cubic V4CoRu3 [Im-3m] was studied in r²SCAN+rVV10, where its heat of formation equals -0.28 eV/atom.
Within r²SCAN, a neutral gallium vacancy (VGa) (5-fold site) in tetragonal CaNiGa6 [P4/mmm] (32-atom supercell) is found to have a D(E) averaged from about 0.4 eV below to about 0.4 eV above EF of 0.303 states/eV per atom.
Within r²SCAN+D3(BJ)-ATM, the (100) surface of tetragonal LaAg2Al2 [P4/nmm] (d_slab = 6.6 Å) is found to have a surface energy of 1.36 J/m².
Within r²SCAN+rVV10, a 2D sheet of monoclinic Hf3TiS4Se4 [Cm] (1 layer thick) is found to have a cleaving energy of 0.31 J/m².
orthorhombic TaWO4 [Pmn2_1] was studied in GGA-PBEsol, where its heat of formation equals -2.28 eV/atom.
An iron-for-germanium substitution (FeGe) in alpha-germanium(II) selenide (1 out of 16) was studied in evGW0@r²SCAN, where its calculated largest gap near EF equals 1.280 eV and its calculated energy separation between the highest filled and lowest empty states equals 1.280 eV. When undoped GeSe (Pnma) is measured, the band gap is 1.13 eV (single crystal, room-temperature absorption).
A neutral V interstitial in VSnPtS6 [Cm] (27-atom cell, from the pure elements) was studied in HSE06+D3(BJ) (remark: doubtful: it includes the strain energy of another functional's geometry), where its formation enthalpy equals -4.67 eV.
Within SCAN+rVV10, orthorhombic silver orthothiophosphate (Ag3PS4) [Pmn2_1] is found to have a calculated largest gap near EF of 1.376 eV and a calculated energy separation between the highest filled and lowest empty states of 1.376 eV. Experimentally, Ag3PS4 (Pmn21) has an optical gap of 2.43 eV (at room temperature, by diffuse reflectance).
Within r²SCAN, the (010) surface of monoclinic Na2HgF4 [C2/m] (d_slab = 5.1 Å) is found to have a surface energy of 0.53 J/m².
Te substituting for Si in ZnSiO3 [Ibam] (1 in 8) was studied in HSE, where its calculated largest gap near EF equals 5.099 eV and its calculated energy separation between the highest filled and lowest empty states equals 5.099 eV.
Within MS0, an antimony-for-arsenic substitution (SbAs) (next to 4 Y and 2 Zr) in orthorhombic Y3ZrAs4 [Cmmm] (1 out of 16) is found to have a D(E) averaged from about 0.4 eV below to about 0.4 eV above EF of 0.249 states/eV per atom.
The (311) surface of L12 Pt3Sn [Pm-3m] (d_slab = 3.6 Å) was studied in LDA, where its workfunction equals 5.12 eV.
ScIn3Ga2Al4N10 [C2] was studied in r²SCAN, where its average electron effective mass equals 0.26 mₑ.
The (110) surface of orthorhombic Ca3FeN3 [Cmcm] (d_slab = 12.8 Å) was studied in r²SCAN, where its net magnetic moment μ equals 0.43 μB per atom.
K substituting for Rb in CsRbBr2F2 [I4mm] (1 in 5) was studied in HSE, where its cell parameter a equals 4.202 Å, its unit-cell edge length c equals 20.14 Å, its mean distance between the dopant and its 5 nearest neighbours equals 2.810 Å and its lattice volume change on a per-atom basis equals -0.783 %.
An antimony-for-silicon substitution (SbSi) (site 2 of 2) in α-strontium metasilicate [C2/c] (1 out of 6) was studied in HSE, where its calculated energy separation between the highest filled and lowest empty states equals 2.120 eV, its net μ_spin per cell equals 1 μB and its maximum site-projected spin moment equals 0.282 μB.
Within r²SCAN+D3(BJ)-ATM, orthorhombic Au4In2SnSb [Pmm2] is found to have a D(E) averaged from about 0.4 eV below to about 0.4 eV above EF of 0.359 states/eV per atom.
A sodium-for-potassium substitution (NaK) in rock-salt potassium bromide (1 out of 16) was studied in PET-OMAD-S (machine-learned potential), where its ΔE_sub equals 0.49 eV.
cubic Au3In [Pm-3m] was studied in r²SCAN+SOC (remark: doubtful), where its D(E) averaged from about 0.4 eV below to about 0.4 eV above EF equals 0.339 states/eV per atom.
orthorhombic CdHg3ZnSe5 [Imm2] was studied in LDA, where its calculated energy separation between the highest filled and lowest empty states equals 0.000 eV.
Within r²SCAN+rVV10, a neutral nickel vacancy (VNi) in tetragonal Ca2MgNi2 [P4/mbm] (30-atom supercell, referenced to the pure elements) is found to have a formation enthalpy of 0.11 eV.
trigonal silver thioaluminate (AgAlS2) [P3m1] was studied in SCAN+rVV10, where its calculated largest gap near EF equals 2.229 eV and its calculated energy separation between the highest filled and lowest empty states equals 2.229 eV. Measurements on AgAlS2 (I-42d) find a band gap of 3.13 eV (single crystal, room-temperature gap).
Within vdW-DF-cx, cubic TiRuFeAl [F-43m] is found to have a D(E) averaged from about 0.4 eV below to about 0.4 eV above EF of 0.968 states/eV per atom, a spin polarisation near the Fermi level of -39.62 % and a maximum site-projected spin moment of 0.758 μB.
The (11-20) surface of trigonal W2MoSiC4 [P3m1] (d_slab = 4.7 Å) was studied in HISS+SOC (remark: doubtful: this k-mesh is coarse for a metal), where its valence band maximum below the vacuum level equals 4.94 eV.
trigonal MgCd2Se3 [P-3m1] was studied in HSE, where its cell parameter a equals 3.972 Å, its unit-cell edge length c equals 9.731 Å, its density equals 6.071 g/cc, its average nearest-neighbour interatomic distance equals 2.794 Å and its minimum interatomic distance equals 2.757 Å.
The (110) surface of monoclinic BaAgSbSe3 [P2_1/m] (d_slab = 11.3 Å) was studied in HSE, where its calculated electronic band gap equals 1.75 eV.
A strontium-for-cesium substitution (SrCs) in tetragonal CsZn4P3 [P4/mmm] (1 out of 4) was studied in optB88-vdW (remark: doubtful: it includes the strain energy of another functional's geometry), where its ΔE_sub equals 0.00 eV.
The (101) surface of tetragonal Pd4Ag3 [I4/mmm] (d_slab = 8.3 Å) was studied in r²SCAN, where its calculated electronic band gap equals 0.00 eV.
Within r²SCAN, monoclinic Li2Hf3ZrN6 [Cm] is found to have a mixing energy relative to LiHf2N3 and LiZr2N3 in the P-3m1 structure of 1.155 meV per atom.
Within rVV10, a sulfur-for-phosphorus substitution (SP) in tetragonal CuIn3P2Te2 [P-4m2] (1 out of 8) is found to have a calculated energy separation between the highest filled and lowest empty states of 0.000 eV.
Within HSE, Zn3Al4Ga [R-3m] is found to have a volume per atom of 16.1 Å3/atom.
The (001) surface of orthorhombic Nb6Mn5Ru [Immm] (d_slab = 6.5 Å) was studied in HSE (remark: doubtful), where its workfunction equals 4.24 eV.